Computed values

corundum-type Mn₂O₃ was studied in PBEsol (remark: not the ground state; doubtful), where its density of states within about 0.2 eV of the Fermi energy equals 0.598 states/eV per atom and its maximum local spin moment equals 2.633 μ_B. Experiment gives Mn2O3 (Pbca) an ordered moment of 3.1 μB (for Mn, 2 K, neutron powder diffraction).

A nanosheet of Sb₂SeTe₂ (in-plane strain: +1.2%, biaxial) was studied in r²SCAN+D3(BJ) (remark: doubtful), where its conduction band minimum below the vacuum level equals 4.2 eV.

Cu2In3Sn in Amm2 (at 1.5 GPa) was studied in r2SCAN, where its density of states within about 0.2 eV of the Fermi energy equals 0.354 states/eV per atom.

orthorhombic InKSTe in Pmm2, No. 25 was studied in PBEsol, where its ΔEf equals -0.7 eV/atom.

trigonal GaAl₅P₆ in P31m, No. 157 (-1.6% isotropic strain within the (0001) plane) was studied in GFN1-xTB (tight binding), where its atomic volume equals 21 Å^3/atom.

Ag in Fm-3m was studied in SCAN, where its bulk modulus equals 112 GPa. As measured, it has a bulk modulus of 100.7 GPa (300 K).

Within LAK, cubic YLa₃C in Pm3̄m, No. 221 is found to have a density of states within about 0.2 eV of the Fermi energy of 1.345 states/eV per atom.

A nanosheet of FePTe₃ (uniaxial strain of +2% in the sheet plane, transverse to the shortest primitive vector) was studied in WC, where its density of states within about 0.2 eV of the Fermi energy equals 0.755 states/eV per atom, its E(ε) − E(0) equals 2.229 meV atom⁻¹ and its uniaxial stress (tension positive) equals 0.939 N/m.

rhombohedral GeSi₃ in R3m, No. 160 was studied in PET-OMat-S (machine-learned potential), where its atomic volume equals 21 Å^3/atom.

trigonal SnPdAuBi in P3m1, No. 156 was studied in PET-MAD-S 1.6 (machine-learned potential), where its atomic volume equals 23 Å^3/atom.

Within PBE, a nanosheet of TaWS₄ (in the unit cell of WVS₄) is found to have a work function φ of 5.8 eV.

Within GFN1-xTB (tight binding), rock-salt VC in Fm-3m (-1.6% biaxial strain in the (001) plane) is found to have a softest optical mode frequency at q = 0 (negative if unstable) of 399.5 cm⁻¹.

Within PBEsol, trigonal NiCoPd₂ in P3m1, No. 156 (in the unit cell of Fe₂CoNi) is found to have a mean nearest-neighbour distance of 2.309 Å and an average distance from the Pd site to its 12 nearest neighbors of 2.461 Å.

orthorhombic Cu₃CSe in Amm2, No. 38 was studied in PET-OMat-S (machine-learned potential), where its atomic volume equals 13 Å^3/atom.

Within LDA, SbScSe2Te in R3m (on the lattice of SbGaSe2Te) is found to have an effective mass of electrons of 0.50 m₀.

MoGeSi in Cm was studied in PBE, where its atomic volume equals 15 Å^3/atom.

cubic Pb₃V in Pm3̄n, No. 223 was studied in PW91, where its density of states within about 0.2 eV of the Fermi energy equals 0.824 states/eV per atom, its spin polarisation of the electronic states near the Fermi level equals 23.60 % and its maximum local spin moment equals 2.656 μ_B.

Within PBEsol+D3(BJ), trigonal Al₂GaInSe₆ in P3̄m1, No. 164 (+3% isotropic strain within the (101̄0) plane) is found to have a density of states within about 0.2 eV of the Fermi energy of 0.363 states/eV per atom.

trigonal Al₄Te₂SeS in P3m1, No. 156 was studied in PBE0, where its calculated energy band gap equals 2.2 eV.

trigonal TiZrNbN₃ in P3m1, No. 156 was studied in PET-OMat-S (machine-learned potential), where its isotropic shear modulus μ (Hill approximation) equals 124.0 GPa, its aggregate Young's modulus Y (VRH) equals 321.8 GPa, its elastic constant C11 equals 410.7 GPa, its elastic constant C12 equals 160.3 GPa, its elastic constant C13 equals 214.1 GPa and its elastic constant C33 equals 387.2 GPa.

Within PBEsol, a sheet of Ge2MoCrTe6 (+1% biaxial strain in its plane) is found to have a maximum local spin moment of 3.255 μ_B.

TaRuCN in Pmm2 (at 4 GPa) was studied in r2SCAN, where its density of states within about 0.2 eV of the Fermi energy equals 0.343 states/eV per atom and its average electron speed at the Fermi level equals 2.817 10⁵ m/s.

LaScO3 in P3m1 (at 8 GPa) was studied in r2SCAN, where its ΔV/V equals -5.529 %.

Within PBE, monoclinic SbAs in P2₁/m, No. 11 (remark: doubtful: it includes the strain energy of another functional's geometry) is found to have an energy relative to the R3m ordering of 61.91 meV atom⁻¹.

cubic PdSi in Pm3̄m, No. 221 was studied in WC, where its density of states within about 0.2 eV of the Fermi energy equals 0.329 states/eV per atom and its average electron speed at the Fermi level equals 9.678 10⁵ m/s.

Within PET-OMAD-S (machine-learned potential), trigonal Cd₂Hg₂S₃Se in P3m1, No. 156 is found to have an elastic constant C44 of 12.09 GPa, a polycrystalline Poisson's ratio ν (Hill average) of 0.381, a longitudinal wave velocity of the polycrystalline aggregate of 3.434 km s⁻¹, a transverse sound velocity vt of the polycrystalline aggregate of 1.507 km s⁻¹ and a Debye temperature from elastic constants of 171.3 K.

orthorhombic Au₂EuSr in Pnma, No. 62 was studied in PBE+U, where its ΔEf equals -0.8 eV/atom.

tetragonal NbP in I4₁md, No. 109 was studied in PBE, where its atomic volume equals 16 Å^3/atom.

tetragonal TiNbPb₂O₆ in P4/mmm, No. 123 was studied in MACE-MPA-0 (machine-learned potential), where its atomic volume equals 13 Å^3/atom.

monoclinic InCu₂LaO₄ in C2/m, No. 12 (-1% isotropic strain within the (001) plane) was studied in SevenNet-0 (machine-learned potential), where its E(ε) − E(0) equals 1.252 meV atom⁻¹ and its mean in-plane normal stress in the tension-positive convention equals -1.229 GPa.

trigonal WNbS₂Se₂ in P3m1, No. 156 was studied in MS2, where its density of states within about 0.2 eV of the Fermi energy equals 0.450 states/eV per atom.

tetragonal WCuSr₂O₆ in I4/m, No. 87 (+1.5% uniaxial strain parallel to [100]) was studied in PBE, where its atomic volume equals 13 Å^3/atom. Measurements on unstrained WCuSr2O6 (I4/m) find a volume of 12.40 Å³/atom (diffraction).